| Crystal | Symmetry | Case | Functional | Remark | Result | expt. |
|---|---|---|---|---|---|---|
| Sr$_{3}$Al$_{2}$MoO$_{9}$ | P$\bar{3}$m1, No. 164 | - | GGA-PBEsol | - | bulk modulus 171 GPa | - |
| Ca6ZrSe8 | Fm-3m | - | GGA-PBEsol | - | calculated smallest direct gap 1.535 eV | - |
| Al$_{2}$SSe$_{2}$ | Imm2, No. 44 | - | r²SCAN | - | electron effective mass 0.38 m_e | - |
| Pb$_{2}$Mg$_{2}$STe$_{2}$Se | Amm2, No. 38 | - | GGA-PBEsol | without LO-TO splitting | highest zone-center phonon 278 cm-1 | - |
| KLiCu$_{2}$Br$_{4}$ | I222, No. 23 | ε = +1% along [010], all other strain components zero | HSE | without LO-TO splitting | highest zone-center phonon 299 cm-1 | - |
| NbPt | Amm2, No. 38 | uniaxially strained by +0.5% along [001] | r²SCAN | - | longest distance from Nb to its first shell of neighbours 3.079 Å | - |
| beta-tungsten diphosphide | - | - | MACE-MPA-0 (machine-learned potential) | - | volume 14.6 Å³/atom | volume 14.64 Å³/atom (diffraction) |
| Zr2RuZn | P4/mmm | - | GGA-PBEsol | doubtful | mean Fermi velocity 3.413 10⁵ m/s | - |
| SrNiSeO$_{6}$ | P312, No. 149 | - | r²SCAN | - | formation energy -1.45 eV/atom | - |
| BaAu2Si2 | I4/mmm | - | optPBE-vdW | - | bulk modulus 74 GPa | - |
| Sc$_{2}$AuIn | P4/mmm, No. 123 | external pressure of 2 GPa | SCAN | - | density of states within about 0.2 eV of the Fermi level 0.603 states/eV per atom | - |
| TlSnBr$_{3}$ | R$\bar{3}$, No. 148 | - | LDA | doubtful: it relaxed to a cell whose proportions differ from the given one's by over 8% | lowest optical phonon at the zone centre (negative if imaginary) 31.17 cm⁻¹ | - |
| YCuZnAl$_{2}$ | I4mm, No. 107 | - | GGA-PBEsol | - | formation energy -0.45 eV/atom | - |
| CoRu$_{3}$Pd$_{4}$Si$_{4}$ | I$\bar{4}$2m, No. 121 | - | GGA-PBEsol | - | density of states within about 0.4 eV of the Fermi level 0.901 states/eV per atom; spin polarisation near the Fermi level -7.08 %; shear modulus (Hill average) 39.28 GPa; Young's modulus (Hill average) 110.7 GPa; highest zone-centre vibration of the computed cell 423.6 cm⁻¹; largest spin moment on one atom 0.358 μB | - |
| Cd$_{2}$PtAg | P4/mmm, No. 123 | - | HSE | - | density of states within about 0.2 eV of the Fermi level 0.263 states/eV per atom | - |
| SnGe7 | I-42m | - | GGA-PBEsol | - | formation energy 0.02 eV/atom | - |